Computed values

compound  space group  case  theory  result  experiment
Ti₂SrPbO₆  Fm-3m  -  MACE-MPA-0 (machine-learned potential)  polycrystalline shear modulus in the Voigt-Reuss-Hill approximation 96.79 GPa; aggregate Young's modulus Y (VRH) 245.0 GPa; elastic tensor component C11 293.5 GPa; elastic tensor component C12 114.5 GPa; elastic tensor component C44 102.0 GPa; isotropic Poisson ratio (VRH) 0.266  -
ordered WSe₁.₇₅Te₀.₂₅  P3m1  -1.2% biaxial strain parallel to (0001)  PBE+D3(BJ)  theoretical energy gap 0.72 eV  -
Ni₂PtFe  Pmm2  -3% biaxial strain parallel to (001)  DFT (PBE)  lattice constant a 3.548 Å; b-axis lattice constant 3.601 Å; lattice constant c 7.606 Å; theoretical density 12.59 g/cc; mean NN distance 2.512 Å; minimum distance from Fe to its nearest neighbors 2.491 Å  -
CuAu-type In₀.₅Ga₀.₅P  -  -  PBE+D3  volume 23.3 A^3/atom  -
Li2CdZnP2  R3m  +2% biaxial strain in the (0001) plane, other dimensions held  DFT (PBEsol)  energy relative to the unstrained structure 5.974 meV per atom; ⟨σ∥⟩ (tension positive) 2.849 GPa  -
Fe₂BiLaO₆  R3  under biaxial strain of +1.6% in the (0001) plane, other dimensions fixed  DFT (PBEsol)  theoretical energy gap 0.00 eV  unstrained Fe2BiLaO6 (orthorhombic perovskite, Pnma): band gap = 2.17 eV (ceramic, UV-Vis-NIR diffuse reflectance)
Lu6AuCd  Pm-3  at 2 GPa  DFT (PBEsol)  DOS within ~0.2 eV of EF 1.246 states/eV per atom  -
AuNaSe  P4/nmm  -  PET-OMat-S (machine-learned potential)  elastic tensor component C44 10.85 GPa; isotropic Poisson ratio (VRH) 0.384; longitudinal wave speed cL in a polycrystal 2.548 km/s; polycrystalline shear wave velocity 1.105 km/s; Debye temperature from elastic wave velocities 132.5 K  -
Lu2MoN2O2  P-6m2  at 2.5 GPa  DFT (r2SCAN)  net magnetic moment μ 0.15 μB per atom  -
AuCu3-type Sn₃La  -  +2.25% [001] uniaxial strain  DFT (r2SCAN)  theoretical energy gap 0.00 eV  unstrained Sn3La (Pm-3m): band gap = 0 eV (a metal, no gap)
GaIn₂P₂Sb  P3m1  -  DFT (PBEsol)  formation energy from the elements -0.10 eV/atom  -
Al₄NiCo  R-3m  -  PET-OMat-S (machine-learned potential)  polycrystalline shear modulus in the Voigt-Reuss-Hill approximation 42.27 GPa; aggregate Young's modulus Y (VRH) 112.5 GPa; elastic tensor component C11 167.0 GPa; elastic tensor component C12 83.12 GPa; elastic tensor component C13 82.02 GPa; elastic tensor component C33 167.0 GPa  -